Calculated properties

Q: What does MACE-MPA-0+D3(BJ) (machine-learned potential) give for SnZnO2 in P21/m, no. 11 (at 5 GPa)?
A: The mean atomic volume is 14 A^3/atom.

Q: What does SCAN give for VMoWReSe8 in Pmm2, no. 25 (remark: doubtful: it includes the strain energy of another functional's geometry)?
A: The enthalpy of formation is -0.5 eV atom⁻¹.

Q: What does HSE06 give for Pb5CdSe6 in P-3m1, no. 164 (at 2 GPa)?
A: The theoretical minimum direct energy gap is 0.751 eV.

Q: What does PET-OMAD-S (machine-learned potential) give for Mg2Hg2Zn3CuS8 in Pm, no. 6?
A: The lowest zone-center optical phonon frequency (negative if imaginary) is 21.53 cm^-1.

Task: estimate the MEAM (force field) result for Pt5Cu in Cmmm.
Answer: lowest zone-center optical phonon frequency (negative if imaginary) 101.6 cm^-1

Q: What does PBEsol give for GaAl2PAs2 in Imm2 (-3% biaxial strain in the (100) plane)?
A: The d_max from As to its first coordination shell is 2.429 Å and the lattice strain Δd/d0 of the (100) planes is 2.095 %.

Task: estimate the r²SCAN result for MoPt in Pmma (-0.5% uniaxial strain along [100]).
Answer: DOS within ~0.2 eV of EF 0.659 states/eV per atom, average Fermi velocity 3.993 10⁵ m/s, E_strained − E_unstrained 0.605 meV atom⁻¹ and uniaxial stress σ (positive in tension) -2.571 GPa

Q: What does PBEsol give for VF3 in Pm-3m, no. 221 (↑↓↑↓ spin order)?
A: The DOS within ~0.4 eV of EF is 0.735 states/eV per atom, the maximum spin magnetic moment on a single atom is 1.749 μB and the energy relative to the ferromagnetically initialized solution is 49.94 meV per V atom.

Q: What does optB88-vdW give for Au2SnSb in P4/mmm, no. 123 (remark: without LO-TO splitting)?
A: The highest phonon wavenumber at q = 0 (without LO–TO splitting) is 135 cm^-1.

Q: What does r²SCAN give for Zr3Ti2Si3 in Cmcm, no. 63 (+1% (100) biaxial strain, out-of-plane dimension fixed)?
A: The theoretical energy band gap is 0.0 eV.

Task: estimate the rev-vdW-DF2 result for Sb2B3N3P2 in R3m.
Answer: DOS within ~0.2 eV of EF 0.219 states/eV per atom

Task: estimate the PBEsol result for TiRuCu in Cmcm, no. 63.
Answer: enthalpy of formation -0.3 eV atom⁻¹

Task: estimate the PET-OMat-S (machine-learned potential) result for Cr4Mo3 in C2/m (+2.25% biaxial strain in the (001) plane, other dimensions held).
Answer: E_strained − E_unstrained 21.55 meV atom⁻¹ and average in-plane stress (tensile positive) 10.89 GPa

Q: What does vdW-DF3-opt2 give for CaCu2Al in R-3m, no. 166?
A: The lowest zone-center optical phonon frequency (negative if imaginary) is 122.9 cm^-1.

Q: What does PBEsol give for UMo6S8 in R-3, no. 148 (+3% (10-10) biaxial strain, out-of-plane dimension fixed)?
A: The theoretical energy band gap is 0.0 eV.

Task: estimate the PBEsol result for TiGeO4 in Cmmm, no. 65 (remark: without LO-TO splitting).
Answer: highest phonon wavenumber at q = 0 (without LO–TO splitting) 799 cm^-1

Q: What does PET-OMat-S (machine-learned potential) give for Ni6AgAl2 in Fmmm, no. 69?
A: The lowest zone-center optical phonon frequency (negative if imaginary) is 99.98 cm^-1.

Q: What does r²SCAN give for Fe2NiRhGe8 in Immm, no. 71?
A: The mean atomic volume is 18 A^3/atom.

Task: estimate the SevenNet-l3i5 (machine-learned potential) result for Sn3Pb5O8 in I4mm.
Answer: lowest zone-center optical phonon frequency (negative if imaginary) 45.36 cm^-1

Task: estimate the r²SCAN result for NaLiRu2S6 in C2, no. 5.
Answer: enthalpy of formation -0.6 eV atom⁻¹

Task: estimate the PET-OMat-S (machine-learned potential) result for Sc4NiPt2Pd in R-3m, no. 166.
Answer: enthalpy of formation -1.0 eV atom⁻¹

Task: estimate the HSE06 result for BaPb2Ta2O8 in R3m, no. 160.
Answer: enthalpy of formation -2.4 eV atom⁻¹

Task: estimate the PBEsol result for NiRhPdGa in F-43m, no. 216.
Answer: orbital moment m_orb of the most strongly magnetic element 0.075 μB

Q: What does HSE06 give for a two-dimensional crystal of SnInSbTe4 (remark: doubtful)?
A: The EA is 4.8 eV.

Q: What does r²SCAN give for CdZn7Te8 in P3m1?
A: The CBM effective mass is 0.11 m_e.

Q: What does TM give for PtAuAg10 in Cm (+1.6% uniaxial strain along [010])?
A: The DOS within ~0.4 eV of EF is 0.299 states/eV per atom.

Task: estimate the PBEsol result for Au8Zn2Al in C2/m, no. 12.
Answer: bulk modulus K 147 GPa

Q: What does MACE-MPA-0 (machine-learned potential) give for Cu2MnSiSe4 in I-42m, no. 121?
A: The bulk modulus K is 59 GPa.

Task: estimate the DD-RSH-CAM result for C2H6N4Se2 in P21/c, no. 14 ((001) plane strained biaxially by +0.5%).
Answer: theoretical minimum direct energy gap 3.042 eV

In the lab, unstrained TlCl (Pm-3m) shows a volume of 29.68 Å³/atom (diffraction).
Q: What does AM05 give for rock-salt TlCl in Fm-3m, no. 225 ((110) plane strained biaxially by -1%)?
A: The mean atomic volume is 33 A^3/atom.

Q: What does PBEsol give for Au2Cu2SnBi in Cmcm, no. 63?
A: The mean atomic volume is 19 A^3/atom.

Q: What does HSE06 give for Ta2Ni2AlIn in P-4m2 (on the lattice of Ta2Pt2AlIn)?
A: The avg. NN distance rNN is 2.636 Å and the Ni-site bond length averaged over the 8 nearest neighbours is 2.650 Å.